| compound | space group | case | functional | remark | cell volume per atom [A^3/atom] | measured |
|---|---|---|---|---|---|---|
| ZnCdMg₄O₆ | P2/m, no. 10 | external pressure of 12 GPa | DFT-PBEsol | - | 9 | - |
| B2 AuY | - | - | DFT-PBEsol | - | 22 | volume = 22.54 Å³/atom (diffraction) |
| Co₁₇PrEr | R3m, no. 160 | - | DFT-PBE | - | 13 | - |
| ZnHg₄CdSe₆ | Cm, no. 8 | - | PET-OMat-S (machine-learned potential) | - | 29 | - |
| BiAlNb₆ | Pm3̄, no. 200 | - | DFT (LDA) | - | 18 | - |
| Zn₄TaSrSb₄ | P2/m, no. 10 | - | DFT-PBEsol | - | 22 | - |
| MnCuO₂ | P1̄, no. 2 | biaxial ε_∥ = -1.2%, (100) plane | DFT-PBEsol | - | 11 | unstrained MnCuO2 (C2/m): volume = 11.38 Å³/atom (diffraction) |
| TiWSi4 | Amm2 | -2% uniaxial strain along [100] | DFT-PBEsol | - | 14 | - |
| Ti₂P₄S | P6̄m2, no. 187 | - | PET-OMAD-S (machine-learned potential) | - | 21 | - |
| L12 MnZn3 | Pm-3m | - | PET-OMat-S (machine-learned potential) | not the ground state | 13 | volume = 14.38 Å³/atom (diffraction) |
| FeNdO₃ | Pm3̄m, no. 221 | external pressure of 20 GPa | PET-OMat-S (machine-learned potential) | not the ground state | 10 | FeNdO3 (Pnma) at ambient pressure: volume = 11.82 Å³/atom (293 K, diffraction) |
| ZrNb₃N₄ | Pm3̄m, no. 221 | - | DFT-PBE | - | 11 | - |
| Al₂InScN₄ | I4̄, no. 82 | - | DFT (LDA) | - | 12 | - |
| MgH₂MoO₅ | P1̄, no. 2 | [001] axis strained uniaxially by +1% | MACE-MPA-0+D3(BJ) (machine-learned potential) | - | 12 | unstrained MgH2MoO5 (P-1): volume = 11.79 Å³/atom (diffraction) |
| TiPbN₂ | R3̄m, no. 166 | external pressure of 8 GPa | DFT-PBE | - | 13 | - |
| cubic PbCsCl₃ | - | - | DFT-PBEsol | - | 35 | volume = 35.22 Å³/atom (diffraction) |
| NbHfNO₃ | P2₁, no. 4 | biaxial ε_∥ = -0.5%, (001) plane | SevenNet-l3i5 (machine-learned potential) | - | 11 | - |
| Sn₇S₂Se₅ | C2/m, no. 12 | - | DFT-PBEsol | - | 25 | - |
| PtPdSi₂ | Pmn2₁, no. 31 | biaxial ε_∥ = +1%, (001) plane | DFT-PBE | - | 15 | - |
| TiHf₂O₆ | P3̄m1, no. 164 | - | DFT-PBEsol | - | 10 | - |
| delafossite AlCuO₂ | R3̄m, no. 166 | - | LDA+U | - | 9 | volume = 10.04 Å³/atom (diffraction) |
| NbSnGe₂ | P4̄m2, no. 115 | - | MACE-MPA-0 (machine-learned potential) | - | 28 | - |
| wurtzite LiF | P6₃mc, no. 186 | biaxial ε_∥ = +2%, (0001) plane | PET-OMAD-S (machine-learned potential) | - | 10 | unstrained LiF (Fm-3m): volume = 8.17 Å³/atom (diffraction) |
| CdPbO2 | P4mm | at 1 GPa | r²SCAN+rVV10 | - | 17 | - |